| Crystal | Space group | System | Theory | Theoretical band gap [eV] | experiment |
|---|---|---|---|---|---|
| VTa$_2$Ge$_6$ | C222, orthorhombic | - | r2SCAN | 0.00 | - |
| Cs2KAlAs2 | Ibam | - | HSE06 | 1.57 | - |
| Be$_2$Rb$_2$Si$_2$O$_7$ | Pnn2, orthorhombic | - | an optimally tuned hybrid with spin-orbit coupling | 8.39 | - |
| PbHf$_5$ | P$\bar{6}$2m, hexagonal | - | r2SCAN | 0.00 | - |
| Ba2CoTaO6 | R-3m | - | r2SCAN+U | 2.59 | - |
| MnCuSb (copper manganese antimonide) | P4/nmm, tetragonal | - | r2SCAN | 0.00 | MnCuSb (F-43m): band gap 0 eV (a metal, no gap) |
| Li$_2$CO$_3$ (lithium carbonate) | Cc, monoclinic | - | HSE06 | 6.88 | Li2CO3 (C2/c): optical gap 7.5 eV (roughly, between 7.1 and 7.6 eV by the onset's assumed shape, at 295 K, by reflection electron energy loss spectroscopy) |
| SnIn$_3$AgP$_4$ | R3m, rhombohedral | - | HSE06 | 0.86 | - |
| BaMgBO$_3$F | P$\bar{6}$c2, hexagonal | - | HSE06 | 5.96 | - |
| Ga$_5$Ag$_8$Mg$_3$ | I4/mmm, tetragonal | without spin polarization | r2SCAN | 0.00 | - |
| chalcopyrite LiInTe2 | I-42d | - | HSEsol | 2.31 | band gap 1.46 eV (chalcopyrite) |
| AgRbBr$_4$ | P2$_1$/c, monoclinic | - | HSE06 | 1.58 | - |
| InCuCs$_2$Cl$_6$ | Fm$\bar{3}$m, cubic | - | HSE06 with spin-orbit coupling | 1.22 | - |
| Mo$_2$TaB$_3$ | Cmcm, orthorhombic | - | PBE | 0.00 | - |
| ZrYO$_2$N | P6$_3$cm, hexagonal | - | HSE06 | 3.23 | - |
| VTlLi$_2$O$_4$ | I$\bar{4}$2m, tetragonal | - | r2SCAN+rVV10 | 2.64 | - |